Within rev-vdW-DF2, hexagonal CdTe (P = 3 GPa) is found to have a volume of 33.8 Å³ per atom. Experiment gives CdTe (F-43m) at ambient pressure a volume of 34.01 Å³/atom (diffraction). Within RPBE, zincblende ZnO (+1.5% (111) biaxial strain) is found to have a volume of 13.0 Å³ per atom. Experimentally, unstrained ZnO (P63mc) has a volume of 11.90 Å³/atom (293 K, diffraction). CsCl-type OsSi was studied in GGA-PBE, where its volume equals 12.9 Å³ per atom. When OsSi (P213) is measured, the volume is 13.22 Å³/atom (diffraction). hafnium tantalum nitride (HfTaN<sub>2</sub>) (P-6m2) was studied in GGA-PBEsol, where its volume equals 10.9 Å³ per atom. Within EAM (force field), face-centered cubic Pb is found to have a volume of 29.6 Å³ per atom. Experimentally, Pb (Fm-3m) has a volume of 30.32 Å³/atom (diffraction). gold sulfide (Au<sub>2</sub>S) (Pn-3m) (P = 2 GPa) was studied in r²SCAN, where its volume equals 23.9 Å³ per atom. In experiments on Au2S (Pn-3m) at ambient pressure, the volume is 21.09 Å³/atom (diffraction). Within LDA, Ti<sub>2</sub>TaC<sub>2</sub>N (P-3m1) is found to have a volume of 9.9 Å³ per atom. Ca3NSb (Pm-3m) (+2.4% uniaxial strain along [001]) was studied in GGA-PBEsol, where its volume equals 22.5 Å³ per atom. When unstrained Ca3NSb (Pm-3m) is measured, the volume is 22.87 Å³/atom (diffraction). Within PET-OMAD-S (machine-learned potential), calcium nitride (Ca<sub>2</sub>N) (R-3m) is found to have a volume of 24.8 Å³ per atom. Experiment gives it a volume of 24.02 Å³/atom (298 K, diffraction). zinc-blende InP (F-43m) was studied in GGA-PBEsol, where its volume equals 25.4 Å³ per atom. When it is measured, the volume is 25.27 Å³/atom (diffraction). Hg<sub>4</sub>Se<sub>3</sub>S (P-43m) was studied in GGA-PBE, where its volume equals 29.6 Å³ per atom. beta1-Cu<sub>3</sub>Al (Fm-3m) (+0.8% (001) biaxial strain) was studied in AM05, where its volume equals 12.0 Å³ per atom. Within PBE+rVV10L, A15 Nb3Ga (Pm-3n) is found to have a volume of 17.2 Å³ per atom. Experiment gives it a volume of 17.21 Å³/atom (diffraction). Within r²SCAN, rock-salt SnSb (Fm-3m) is found to have a volume of 28.8 Å³ per atom. In experiments on it, the volume is 28.79 Å³/atom (diffraction). Within r²SCAN+rVV10, half-Heusler TiPtGe is found to have a volume of 17.4 Å³ per atom. FeSi-type PtAl (P = 7.5 GPa) was studied in GGA-PBEsol, where its volume equals 13.9 Å³ per atom. Within revPBE, zinc telluride (ZnTe) is found to have a volume of 30.4 Å³ per atom. Experimentally, it has a volume of 28.08 Å³/atom (diffraction). Within PBE+D3, rocksalt CaSe (+1.2% (001) biaxial strain) is found to have a volume of 26.4 Å³ per atom. Within PET-MAD-S 1.6 (machine-learned potential), TaWAl<sub>4</sub> intermetallic (P4/mmm) is found to have a volume of 15.5 Å³ per atom. Within Tersoff (force field), SiGe (P-6m2) (+3.6% (0001) biaxial strain) is found to have a volume of 22.5 Å³ per atom. Within GGA-PBEsol, rocksalt ZrC is found to have a volume of 12.7 Å³ per atom. When it is measured, the volume is 12.98 Å³/atom (298 K, diffraction). Within GGA-PBEsol, calcite-type GaBO<sub>3</sub> is found to have a volume of 8.6 Å³ per atom. In the lab, it shows a volume of 8.53 Å³/atom (100 K, diffraction). HfSiC<sub>2</sub> (P-4m2) (+0.75% (001) biaxial strain) was studied in PW91, where its volume equals 13.4 Å³ per atom. Hf2ZrCN2 (P3m1) was studied in GGA-PBEsol, where its volume equals 11.9 Å³ per atom. Within PET-MAD-S 1.6 (machine-learned potential), AlB2-type NbB<sub>2</sub> (P6/mmm) is found to have a volume of 9.3 Å³ per atom. Within revPBE, Cr3Si-type Nb<sub>3</sub>Sb is found to have a volume of 18.7 Å³ per atom. Measurements on it find a volume of 18.24 Å³/atom (diffraction). Within PET-OMAD-S (machine-learned potential), Ge (P = 1.5 GPa) is found to have a volume of 22.3 Å³ per atom. When Ge (Fd-3m) at ambient pressure is measured, the volume is 22.63 Å³/atom (diffraction). Within GGA-PBEsol, zirconium tungsten nitride (ZrWN) (P4/nmm) is found to have a volume of 14.2 Å³ per atom. Within LDA, Ba<sub>2</sub>NH (R-3m) is found to have a volume of 22.2 Å³ per atom. In the lab, it shows a volume of 23.97 Å³/atom (293 K, diffraction). calcium carbide (CaC<sub>2</sub>) (I4/mmm) (P = 5 GPa) was studied in PET-MAD-S 1.6 (machine-learned potential), where its volume equals 14.9 Å³ per atom. Measurements on CaC2 (P-1) at ambient pressure find a volume of 16.32 Å³/atom (diffraction). Within GGA-PBEsol, Cu3Au-type Pt<sub>3</sub>Sn (P = 2 GPa) is found to have a volume of 15.9 Å³ per atom. As measured, Pt3Sn (Pm-3m) at ambient pressure has a volume of 16.00 Å³/atom (diffraction). calcium cadmium phosphide (CaCd<sub>2</sub>P<sub>2</sub>) (P-3m1) (+1.2% (0001) biaxial strain) was studied in PBE+D4, where its volume equals 22.5 Å³ per atom. Experimentally, unstrained CaCd2P2 (P-3m1) has a volume of 22.28 Å³/atom (diffraction).